At the rMS-RPBEl level, CBr$_{2}$OS (P2$_{1}$/c) (remark: doubtful) shows a mean electron effective mass of 2.54 electron masses.
At the r²SCAN level, calcium tellurate (I4$_{1}$/a) (remark: without LO-TO splitting) shows a highest zone-center phonon frequency of 791 cm⁻¹.
At the SevenNet-0+D3(BJ) (machine-learned potential) level, HoSCl (Pmmn) (+1.5% uniaxial strain along [001]) shows a volume of 25.8 Å³ per atom.
At the GGA-PBEsol level, FeMn$_{3}$Pt$_{4}$ (I4/mmm) (remark: not the ground state) shows a bulk modulus of 170 GPa.
According to r2SCAN+rVV10, C$_{32}$H$_{34}$N$_{2}$O$_{2}$Se$_{2}$ (P-1) has a formation energy of -0.12 eV per atom.
At the MN15-L level, rutile vanadium dioxide (P4$_{2}$/mnm) (-0.75% uniaxial strain along [110]) shows a net magnetic moment of 0.33 μB per atom.
At the rev-vdW-DF2 level, Te3As4 (R-3m) (-1.5% uniaxial strain along [0001]) (remark: doubtful: the k-mesh, or the interpolation on it, may be too coarse) shows a density of states within about 0.4 eV of the Fermi level of 0.206 states/eV per atom.
At the r2SCAN+rVV10 level, tungsten(VI) oxytetrabromide (I4) shows a lattice constant a of 9.049 Å, a lattice constant c of 3.840 Å, a density of 5.486 g/cm³ and a mean distance to the nearest neighbour of 2.232 Å. In experiments on it, a = 8.96, c = 3.93 Å.
At the LDA level, NiTa$_{2}$As (P2$_{1}$/m) (+2% biaxial strain in the (100) plane) shows a density of states within about 0.2 eV of the Fermi level of 0.549 states/eV per atom.
According to SOGGA, AlB$_{4}$N$_{2}$P$_{3}$ (R3m) has a density of states within about 0.2 eV of the Fermi level of 0.136 states/eV per atom.
According to mBJ, Sc$_{2}$MgSiN$_{4}$ (I-42m) (on the lattice of MgGa2SiN4) has a hole mass (harmonic mean over directions) of 2.977 m_e.
At the vdW-DF-C09 level, AgPtF$_{4}$ (C2/m) shows a formation energy of -1.17 eV per atom.
At the rVV10 level, α-tetrafluoromethane (C2/c) (at 8 GPa) shows a mean electron effective mass of 0.66 electron masses.
At the r2SCAN-L level, carbon oxysulfide (R3m) (at 4.5 GPa) shows a mean electron effective mass of 1.49 electron masses.
According to r²SCAN, Zn$_{3}$Au (Pmm2) (on the lattice of AuAg3) (remark: doubtful) has a mean Fermi velocity of 11.46 10⁵ m/s.
At the r²SCAN level, MnCo3 (P63/mmc) shows a net magnetic moment of 2.24 μB per atom. When Co0.75Mn0.25 (alloy, Fm-3m) is measured, the saturation moment per atom is 0.5 μB (magnetisation).
At the SG4 level, BiNa$_{2}$Tl (Pmmn) shows a lowest optical phonon at the zone centre (negative if imaginary) of 33.68 cm⁻¹.
At the PET-OMat-S (machine-learned potential) level, cubic perovskite strontium ferrate(IV) (+2% biaxial strain in the (001) plane) shows a volume of 12.2 Å³ per atom.
At the HSE06 level, Ta2CoMo6 (C2/m) shows a formation energy of 0.00 eV per atom.
At the vdW-DF-C09 level, Al$_{4}$GaSb$_{5}$ (I-4m2) (remark: doubtful: it includes the strain energy of another functional's geometry) shows a formation energy of -0.13 eV per atom.
At the LDA level, Al$_{5}$CoPt$_{4}$ (P4/mmm) (+3% shear strain between [001] and [100]) (remark: doubtful: the run may have ended in a false, metastable or unconverged electronic or spin state) shows a net magnetic moment of 0.04 μB per atom.
At the GGA-PBEsol level, Al6N3As2Sb (Cm) shows a volume of 16.3 Å³ per atom.
At the GGA-PBEsol level, Fe$_{6}$Si (R-3m) (at 7.5 GPa) shows a change in volume of -3.023 %.
According to PBE0@PBE, monoclinic aluminium niobate (C2/m) (+1.6% uniaxial strain along [010], other dimensions held) has a calculated band gap of 6.22 eV.